First-principles data

Calculations on Nb₂CS₂ [R-3m, #166] with vdW-DF-C09 yield a DOS within ~0.2 eV of EF of 0.291 states/eV per atom.

Calculations on a neutral Ge vacancy in Ca2Pd3Ge [R-3m] (24-atom cell) with DFT (r2SCAN) yield a DOS within ~0.4 eV of EF of 0.361 states/eV per atom.

Calculations on the (10-10) surface plane of NbSiC₂ [P6₃mc, #186] (8.3 Å film) with DFT-LDA yield a calculated energy band gap of 0.00 eV.

Calculations on LiPSe₂ [Cc, #9] with DFT (PBE) yield an electron effective mass of 0.40 m₀.

Calculations on HfTi₂N₃ [C2/c, #15] with DFT (PBEsol) yield a minimum optical phonon frequency ω_min at the Γ point (imaginary modes negative) of 121.4 cm⁻¹.

With DFT (PBEsol), we obtain for a neutral Ge vacancy defect (site 4 of 5) in Ge₅Si₇ [P3m1, #156] (36-atom cell, Si-rich) a formation energy E_f of 3.14 eV.

Calculations on a sheet of 1T-PtS2 [P-3m1] (3 layers) with DFT (PBE) yield an E_vac − E_VBM of 5.49 eV.

Calculations on magnesium phosphide [Pn-3m, #224] with PW91 yield an electron effective mass of 0.32 m₀.

With DFT (PBEsol), we obtain for cubic zinc sulfide a volume per atom of 19.2 Å³ per atom. When it is measured, the volume is 19.84 Å³/atom (diffraction).

Calculations on Cu₂In₂HfSnO₈ [Imm2, #44] with MACE-MPA-0 (machine-learned potential) yield a volume per atom of 13.3 Å³ per atom.

Calculations on LaYNb₂O₈ [C2, #5] with MACE-MPA-0+D3(BJ) (machine-learned potential) yield a volume per atom of 13.3 Å³ per atom.

Calculations on the (110) surface plane of ScInN₂ [P4/mmm, #123] (9.2 Å film) with DFT (PBE) yield an EA of 3.84 eV.

Calculations on a P-on-S substitution (site 3 of 4) in WSSe [P3m1, #156] (1 in 12) with PBE+D3(BJ) yield a substitution energy of 1.68 eV.

Calculations on a neutral Al vacancy defect in aluminum phosphate [I-4, #82] (under -1% of biaxial strain in the (001) plane, 30-atom cell) with DFT (PBEsol) yield an avg. 1NN radial relaxation around the defect (+ outward, − inward) of -0.060 Å and a maximum change in position of a host atom of 0.407 Å.

With hybrid DFT (HSE06), we obtain for the (11-20) surface plane of Na₃Cl₂I [P-3m1, #164] (8.5 Å film) a calculated smallest valence-to-conduction band gap at the same k-point of 4.375 eV.

With DFT (PBE), we obtain for the (11-20) surface plane of PdAu [R-3m, #166] (8.6 Å film) an average distance from each atom to its closest neighbor of 2.788 Å, a geometric slab thickness excluding atomic radii of 7.121 Å and a shortest interatomic distance d_min of 2.750 Å.

With EAM (force field), we obtain for the (001) surface plane of Ag₂CuAl₂ [Immm, #71] (20.4 Å film) a specific surface energy of 1.25 J m-2.

With DFT (r2SCAN), we obtain for a neutral C vacancy defect in siderite (iron carbonate) [R-3c, #167] (30-atom cell) a total spin magnetic moment of the cell of 28 Bohr magnetons and a max. atomic spin moment ms of 3.566 Bohr magnetons.

Calculations on neutral interstitial O in delta′-dititanium nitride [I4₁/amd, #141] (30-atom cell, Ti-rich) with DFT (PBE) (remark: doubtful: it includes the strain energy of another functional's geometry) yield a formation energy E_f of -4.90 eV.

With DFT (PBE), we obtain for the (010) surface plane of Ti₅CN₄ [Immm, #71] (4.3 Å film) a specific surface energy of 1.41 J m-2.

With DFT-LDA, we obtain for MnRhP₄ [P2/m, #10] a magnetic moment per atom of 0.01 μB/atom.

With DFT (PBEsol), we obtain for the (11-20) surface plane of CdSiCTe [P3m1, #156] (3.9 Å film) an average distance from each atom to its closest neighbor of 2.025 Å, a geometric slab thickness excluding atomic radii of 2.096 Å and a shortest interatomic distance d_min of 1.732 Å.

Calculations on strontium disilicide [Fddd, #70] with DFT (PBEsol) (remark: doubtful) yield a DOS within ~0.4 eV of EF of 0.288 states/eV per atom.

Calculations on a Pb-on-Al substitution (site 2 of 4) in Al₈As₇Sb [C2, #5] (1 in 16) with DFT (r2SCAN) yield a unit-cell edge length a of 12.95 Å, a b-axis lattice constant of 5.787 Å, a lattice parameter c of 11.57 Å, an average distance from the dopant site to its 4 nearest neighbors of 2.812 Å and a per-atom volume change ΔV/V0 of 2.375 %.